Crystal & Space group & System & measured & Method & Remark & low-frequency dielectric constant \\
\hline
RbScF2BrCl & I4/mmm & - & - & r2SCAN & - & 7.1 \\
Rb3AuBr2 & Immm & - & - & PBEsol & - & 5.7 \\
Na4AuI2Cl & P2/m & - & - & r2SCAN+D4 & - & 7.4 \\
K3AlP2 & Ibam & +2.4% biaxial strain in the (001) plane & - & r2SCAN & doubtful & 10.5 \\
MgAlInS4 & P222 & - & - & PBEsol & - & 8.3 \\
CuAlS2 (copper aluminum sulfide) & P6_3/mmc & -1.2% uniaxial strain along [11-20] & unstrained CuAlS2 (I-42d): static permittivity = 7.78 (average over crystal directions) & r2SCAN & - & 9.2 \\
Cd2Zn2S3Se & Cmm2 & +1.2% uniaxial strain along [010] & - & PBEsol & doubtful & 10.0 \\
MgCdHgS3 & Cm & - & - & PBEsol & doubtful & 11.0 \\
Sr2ZrPdO6 & Fm-3m & - & - & LDA & - & 28.8 \\
ordered LiCl0.5Br0.5 & P-4m2 & - & - & PBEsol & - & 4.7 \\
SrGa2Se2Te2 & Cccm & on the lattice of BaGa2Se2Te2 & - & PBEsol & doubtful & 13.7 \\
Li2TlAlSe4 & I-4 & -1% biaxial strain in the (001) plane & - & r2SCAN & - & 9.7 \\